Simulation summary

r2SCAN+rVV10 predicts that CrB-type PtZr has a calculated VBM–CBM gap of 0.0 eV. When PtZr (Cmcm) is measured, the band gap is 0 eV (a metal, no gap).
rigid-ion Morse (force field) predicts that Ba2TiSnO6 (Fm-3m) has an aggregate compressional wave velocity VP of 6.443 km/s, a S-wave velocity of the polycrystalline material of 3.643 km/s and a θD^el of 507.9 K.
DFT-PBE gives AgCo9 (Amm2) a volume per atom of 12 Å³ per atom.
DFT-r2SCAN gives HfO8Si2Zr (Cm) a ΔEf of -3.2 eV atom⁻¹.
SevenNet-0 (machine-learned potential) gives Al11NiTa4 (C222) (-1% biaxial strain parallel to (001)) a volume per atom of 16 Å³ per atom.
DFT-PBEsol predicts that Al3As2Ga3Sb4 (Cm) (-0.8% biaxial strain parallel to (100)) has a volume per atom of 26 Å³ per atom.
DFT-r2SCAN gives AlB2-type CaGa2 (P6/mmm) a D(E) averaged from about 0.2 eV below to about 0.2 eV above EF of 0.431 states/eV per atom and an average electron speed at the Fermi level of 5.970 10⁵ m/s.
DFT-PBE gives tetrataenite (FeNi) (pressurized to 6 GPa) a D(E) averaged from about 0.2 eV below to about 0.2 eV above EF of 0.633 states/eV per atom, an average electron speed at the Fermi level of 4.667 10⁵ m/s, a spin polarization near the Fermi level of -35.54 % and a highest spin moment of any atom of 2.576 μ_B. Experiment gives Fe0.5Ni0.5 (alloy, Fm-3m) at ambient pressure an ordered moment of 2.6 μB (for Fe, neutron diffraction and magnetometry).
DFT-PBEsol predicts that NbO6Pb2Sb (Amm2) (+2.4% (001) biaxial strain, out-of-plane dimension fixed) (remark: doubtful) has an electron effective mass of 0.58 mₑ.
WC gives Ag2AsAuCl6 (Fm-3m) (at the lattice parameters of K2AuAsCl6) (remark: doubtful) a D(E) averaged from about 0.2 eV below to about 0.2 eV above EF of 0.091 states/eV per atom.
non-SCC DFTB+LJ (tight binding) predicts that BN (boron nitride) (P6_3/mmc) (+3.6% (0001) biaxial strain, out-of-plane dimension fixed) has an electron effective mass of 0.68 mₑ.
MACE-MPA-0 (machine-learned potential) predicts that an atomically thin sheet of In2SSe (uniaxial strain of +4% in the sheet plane, transverse to the shortest primitive vector) (remark: without LO-TO splitting) has a maximum zone-center phonon frequency (no LO-TO splitting) of 261 cm-1.
SevenNet-0 (machine-learned potential) gives GaLaMg (P-62m) a ΔEf of -0.5 eV atom⁻¹.
DFT-PBE gives La2O6ScTi (P4/mmm) (remark: doubtful: it includes the strain energy of another functional's geometry) a ΔEf of -3.2 eV atom⁻¹.
MACE-MPA-0+D3(BJ) (machine-learned potential) predicts that SbTaO4 (Cmmm) has an arithmetic mean of the Voigt and Reuss shear moduli of 50.20 GPa, a Young's modulus E in the Hill approximation of 136.1 GPa, a Poisson's ratio (Hill) of 0.356, an aggregate compressional wave velocity VP of 5.534 km/s, a S-wave velocity of the polycrystalline material of 2.616 km/s and a θD^el of 365.1 K.
DFT (LDA) gives delta-MoN (P63mc) (+1.5% biaxial strain in the (0001) plane) a D(E) averaged from about 0.4 eV below to about 0.4 eV above EF of 0.391 states/eV per atom.
DFT-PBEsol predicts that BiMnO3 (bismuth manganese trioxide) (P4mm) has a net magnetic moment μ of 0.8 μ_B/atom. When BiMnO3 (phase not stated) is measured, the saturation moment per atom is 0.72 μB (polycrystal, bulk).
DFT-PBEsol predicts that S4SnSr2 (Ama2) has a volume per atom of 26 Å³ per atom. When it is measured, the volume is 26.61 Å³/atom (diffraction).
PBE+D3(BJ) predicts that I-AuBr (I41/amd) has a lowest zone-centre optic mode frequency (negative when imaginary) of 13.79 cm-1 and a mean clamped-ion dielectric constant of 5.659.
DFT-r2SCAN predicts that La4LuO12Sc3 (P-1) (uniaxial strain ∥ [001]: +1%) has a maximum distance from La to its first-shell neighbors of 3.012 angstrom and a strain averaged over the two transverse directions of -0.275 %.
DFT-r2SCAN gives Si7Sn9 (Cm) a calculated VBM–CBM gap of 0.2 eV.
DFT-PBE predicts that AlInSe3 (P6_3/mmc) (pressurized to 6 GPa) has a volume per atom of 23 Å³ per atom.
DFT-PBE gives TaNbW2 (P2/m) a cell length a of 2.811 angstrom, a b of 4.570 angstrom, a unit-cell edge length c of 5.365 angstrom, a ρ_calc of 15.68 g/cm^3, an average distance from each atom to its closest neighbor of 2.797 angstrom and a β (conventional cell) of 99.72 degrees.
DFT-PBEsol predicts that GeSi (Cm) (under +3% shear between [010] and [001]) has an electron effective mass of 0.27 mₑ.